DFT results

crystal  space group  case  theory  remark  result  lab value
InLiSi<sub>2</sub>O<sub>6</sub> pyroxene  -  (001) surface plane, d<sub>slab</sub> = 5.1 Å  r2SCAN+D3(BJ)  -  ionization energy 6.25 eV  -
rhombohedral Y<sub>2</sub>Ga<sub>2</sub>Se (yttrium gallium selenide)  R-3m  (11-20) surface plane, d<sub>slab</sub> = 8.2 Å  DFT-PBEsol  -  average DOS within approximately ±0.2 eV of the Fermi level 0.528 states/eV per atom  -
CdZn2S3  P63mc  Mg substituting for Zn (site 2 of 2), 1 in 16  DFT-r2SCAN  -  ΔE<sub>sub</sub> -1.35 eV  -
rhombohedral intermetallic Ag<sub>2</sub>CuAl<sub>2</sub>  R3m  -  DFT-PBEsol  -  wavenumber of the lowest-lying optical phonon at the Brillouin zone centre (negative if imaginary) 58.09 cm-1  -
tetragonal intermetallic Hf<sub>2</sub>Ni<sub>2</sub>Sn  P4<sub>2</sub>/mnm  (100) surface plane, d<sub>slab</sub> = 14.0 Å  DFT-HSE06  -  average DOS within approximately ±0.2 eV of the Fermi level 0.438 states/eV per atom  -
monoclinic Cr<sub>2</sub>W<sub>8</sub>NbTi<sub>3</sub>Ta<sub>2</sub>  Pm  -  PET-OMat-S (machine-learned potential)  -  shear modulus (VRH average) 59.55 GPa; Young's modulus (Voigt–Reuss–Hill average) 163.8 GPa; largest normal-mode wavenumber at the simulation cell's Brillouin-zone center 271.3 cm-1; enthalpy of mixing ΔH<sub>mix</sub> from the R-3m end members TaNb<sub>2</sub>W<sub>4</sub>Cr and TaTi<sub>2</sub>W<sub>4</sub>Cr -3.012 meV/atom; isotropic Poisson ratio (VRH) 0.375; longitudinal wave velocity of the polycrystalline aggregate 4.598 km s⁻¹  -
tetragonal intermetallic AuCu<sub>4</sub>  I4/mmm  (110) surface plane, d<sub>slab</sub> = 7.7 Å  DFT-r2SCAN  -  calculated bandgap energy 0.00 eV  -
monoclinic intermetallic Ti<sub>3</sub>Rh<sub>2</sub>Pt<sub>2</sub>  C2/m  Zn atom occupying a Pt lattice site, substitution level 1/8  BEEF-vdW  doubtful: it includes the strain energy of another functional's geometry  ΔE<sub>sub</sub> 1.06 eV  -
orthorhombic GaAl<sub>5</sub>N<sub>6</sub> (gallium aluminum nitride)  Amm2  neutral N vacancy (site 5 of 6), supercell of 48 atoms  DFT-PBEsol  -  total spin magnetic moment of the cell 1 μ_B; highest spin magnetic moment among all atomic sites 0.049 μ_B  -
MoVS3Se  P1  -  PBEsol+DMFT  -  max. long-lived d moment (PM state) 0.287 μ_B; max. instantaneous d moment 1.804 μ_B  -
beta-MoSi2  P6222  Re substituting for Si, 1 in 18  DFT-HSE06  -  calculated E<sub>LUMO</sub> − E<sub>HOMO</sub> 0.000 eV  -
hexagonal WSe<sub>2</sub> (tungsten selenide)  P-6m2  -  GFN1-xTB (tight binding)  doubtful: it relaxed to a cell whose proportions differ from the given one's by over 8%  calculated largest energy gap near the Fermi level 1.331 eV; calculated E<sub>LUMO</sub> − E<sub>HOMO</sub> 1.331 eV  WSe2 (P-6m2): optical gap 1.67 eV (film, 1 layer, photoluminescence)
monoclinic Pt<sub>3</sub>Hf<sub>2</sub>S<sub>7</sub>Se<sub>3</sub>  Cm  nanosheet, thickness 1 layer  PET-OMat-S+D3(BJ) (machine-learned potential)  -  cleavage energy E<sub>cl</sub> 0.43 J/m²  -
β-As2Te3  R-3m  Ca substituting for Te (6-fold site), 1 in 21  HSE06+D3(BJ)  -  calculated largest energy gap near the Fermi level 0.804 eV; calculated E<sub>LUMO</sub> − E<sub>HOMO</sub> 0.804 eV  undoped As2Te3 (amorphous): optical gap 0.83 eV (300 K, liquid quenched)
tetragonal ordered In<sub>0.25</sub>Al<sub>0.75</sub>As  P-4m2  -  DFT (LDA)  -  calculated largest energy gap near the Fermi level 0.919 eV; calculated E<sub>LUMO</sub> − E<sub>HOMO</sub> 0.919 eV  -
ZrTiFe2  P4/mmm  -  r2SCAN-L  doubtful: it includes the strain energy of another functional's geometry  ΔE<sub>f</sub> -0.21 eV/atom  -